Simulation summary

delafossite copper aluminum oxide (R-3m), -3% equibiaxial strain in (0001), other strain components zero by GGA-PBEsol → energy difference ΔE with respect to the unstrained lattice 23.58 meV per atom, direction-averaged in-plane stress σip (positive for tension) -13.11 GPa
WGeSi (I4mm) by SevenNet-l3i5 (machine-learned potential) → lowest zone-center optical phonon frequency (negative if imaginary) 157.1 cm⁻¹
TaWSi (P3m1) by GGA-PBEsol → mass density 13.37 g/cm^3, average nearest-neighbor distance ⟨dNN⟩ 2.557 Å, unit cell dimension a 3.170 Å, lattice parameter c 5.607 Å, average nearest-neighbor distance at the 6-coordinate W site 2.611 Å
WSi3C4 (P3m1) by GGA-PBEsol → mass density 5.995 g/cm^3, average nearest-neighbor distance ⟨dNN⟩ 1.903 Å, unit cell dimension a 3.086 Å, lattice parameter c 10.61 Å, average nearest-neighbor distance at the 4-coordinate W site 2.042 Å
La4O4SeS (C2/m) by GGA-PBEsol → ΔEf -3.21 eV/atom
CaAlSiH (P3m1), -3% equibiaxial strain in (0001), other strain components zero by PBEsol+D3 → computed minimum direct energy gap 1.251 eV
rock-salt strontium telluride, [001] axis strained uniaxially by -2% by GGA-PBEsol (remark: without LO-TO splitting) → ω_max(Γ) 138 cm⁻¹
c-boron arsenide, [110] axis strained uniaxially by -1.5% by GGA-PBEsol → lowest zone-center optical phonon frequency (negative if imaginary) 692.3 cm⁻¹, κl,avg (300 K) 1181 W m⁻¹ K⁻¹, κl,avg (300 K, no isotope scattering) 1348 W m⁻¹ K⁻¹; vs experiment: unstrained BAs (zincblende, F-43m): thermal conductivity 1160 W/(m K) (single crystal, 298 K, natural boron, highest of many spots, time-domain thermoreflectance)
B2PSb (R3m), [0001] axis strained uniaxially by -1.5% by GGA-PBEsol → mean transverse strain ε_trans 0.201 %
δ-AuSn (P6_3/mmc), biaxial ε∥ = +0.8%, (11-20) plane by PET-MAD-S 1.6 (machine-learned potential) → atomic volume 23.1 A^3/atom; vs experiment: unstrained AuSn (P63/mmc): volume 22.35 Å³/atom (diffraction)
germanium dioxide (I4_1/amd) by HSE06@PBE → computed minimum direct energy gap 4.779 eV; vs experiment: GeO2 (rutile, P42/mnm): band gap 4.68 eV (10 K, optical absorption)
sodium oxide (Fm-3m) by WC (remark: doubtful) → reciprocal of the direction-averaged inverse hole effective mass 4.927 m_e
ordered Sc0.5In0.5N (R3m) by r2SCAN+rVV10 → electron band mass 0.21 m_e
Mo (Im-3m) by r²SCAN → electron-phonon coupling strength λ 0.421, electron mean free path at 300 K 13.23 nm; vs experiment: electron–phonon coupling constant 0.41 (bcc, by McMillan's formula, from McMillan equation with mu* = 0.13)
molybdenum phosphide (P-6m2), at p = 4 GPa by GGA-PBEsol → basal-plane ρλ 12.35 10⁻¹⁶ Ω m², ρλ figure of merit for c-axis transport 8.901 10⁻¹⁶ Ω m²
TiNbCo6 (P-6m2) by BLYP (remark: doubtful: it includes the strain energy of another functional's geometry) → ΔEf -0.14 eV/atom